Simulation summary

formula & symmetry & system & observed & functional & remark & result \\
\hline
beta-PbO$_2$ & P4$_2$/mnm & +2.4% biaxial strain in the (100) plane, other dimensions held & - & r²SCAN & - & energy difference ΔE with respect to the unstrained lattice 16.47 meV/atom; average of the two in-plane principal stresses (tension taken as positive) 7.353 GPa \\
MoCl6 & P-31m & at 1 GPa & - & PET-OMAD-S+D3(BJ) (machine-learned potential) & - & lowest optical phonon frequency at Γ (imaginary shown as negative) 89.77 cm⁻¹ \\
TlRb$_2$CsCl$_6$ & R3 & - & - & GGA-PBEsol & - & B$_0$ 15 GPa \\
Ga$_2$TeSe & P$\bar{6}$m2 & +2.4% uniaxial strain along [11-20], other dimensions held & GaTe0.5Se0.5 (alloy, monoclinic, C2/m): band gap 1.8 eV (nanostructure, photoluminescence) & GW (G₀W₀@r2SCAN) & - & calculated VBM–CBM gap 1.1 eV \\
AlMn & P4/mmm & - & - & MACE-MPA-0 (machine-learned potential) & - & mean atomic volume 13 Å³/atom \\
GaRuSr$_2$ & R3m & at 3 GPa & - & PET-OMAD-S (machine-learned potential) & without LO-TO splitting & ω$_{max}$(Γ) 275 cm⁻¹ \\
MoLa$_3$O$_6$ & R$\bar{3}$ & - & - & HSE & not the ground state & directionally averaged hole effective mass (harmonic mean) 3.187 m_0; max. atomic spin moment m$_s$ 2.051 Bohr magnetons \\
AlCuSi$_2$O$_6$ & R32 & - & - & HSE & - & lowest optical phonon frequency at Γ (imaginary shown as negative) -324.0 cm⁻¹ \\
Co$_3$Fe$_2$Mn & P4/mmm & +2.4% biaxial strain in the (110) plane & - & r2SCAN+rVV10 & - & mean atomic volume 12 Å³/atom \\
Cd$_4$MgS$_5$ & R3m & - & - & optB88-vdW & - & conduction-band effective mass 0.14 m_0 \\
W$_3$Nb$_2$V & P4/mmm & - & - & GGA-PBEsol & without LO-TO splitting & ω$_{max}$(Γ) 305 cm⁻¹ \\
GaInCu$_6$ & P$\bar{6}$m2 & - & - & GGA-PBEsol & without LO-TO splitting & ω$_{max}$(Γ) 237 cm⁻¹ \\
SnHg3Se2Te2 & Fmm2 & on the lattice of SnPb3Se2Te2 & - & GGA-PBEsol & - & lowest optical phonon frequency at Γ (imaginary shown as negative) -38.11 cm⁻¹ \\
AlBN2 & P-4m2 & +2% biaxial strain in the (001) plane, other dimensions held & - & DD-r2SCANH & - & calculated E$_g$ (direct) 5.133 eV \\
Nb$_4$W$_2$C$_5$Si & P3m1 & - & - & r²SCAN & - & D$_{calc}$ 9.610 g cm⁻³; average nearest-neighbor distance ⟨d$_{NN}$⟩ 2.248 angstrom; lattice parameter a 3.002 angstrom; lattice constant c 18.32 angstrom; first-shell ⟨d⟩ at the Nb site 2.271 angstrom \\
Ir$_7$PdSi$_4$ & I$\bar{4}$2m & - & - & r²SCAN & - & lowest optical phonon frequency at Γ (imaginary shown as negative) 93.25 cm⁻¹ \\
InFBrI & R3m & - & - & rVV10 & doubtful & directionally averaged hole effective mass (harmonic mean) 0.712 m_0 \\
Hg4SnPb3S4 & P3m1 & - & - & GGA-PBEsol & - & formation energy from the elements -0.2 eV atom⁻¹ \\
Al$_2$AgS$_3$I & Cm & - & - & r2SCAN+SOC & - & mean atomic volume 25 Å³/atom \\
AlCd$_2$PN$_4$ & Pmn2$_1$ & - & - & GGA-PBEsol & - & mean atomic volume 12 Å³/atom \\
GaB$_4$P$_5$ & R3m & - & - & PET-OMat-S (machine-learned potential) & - & B$_0$ 126 GPa \\
SrPtWO6 & P312 & - & - & r2SCAN+D3(BJ)-ATM & - & ε$_s$ 14 \\
AlGaSc$_2$N$_4$ & P4/mmm & - & - & PET-OMAD-S+D3(BJ) (machine-learned potential) & - & elastic stiffness coefficient c$_{44}$ 164.7 GPa; Poisson's ratio (Voigt–Reuss–Hill average) 0.199; polycrystalline longitudinal sound velocity 9.376 km s⁻¹; shear sound speed (polycrystalline) 5.749 km s⁻¹; elastic Debye temperature θ$_D$ 878.5 K \\
B1 BaO & - & +1% biaxial strain in the (001) plane & unstrained BaO (rocksalt, Fm-3m): band gap 4.0 eV & DD-r2SCANH & - & calculated VBM–CBM gap 4.1 eV \\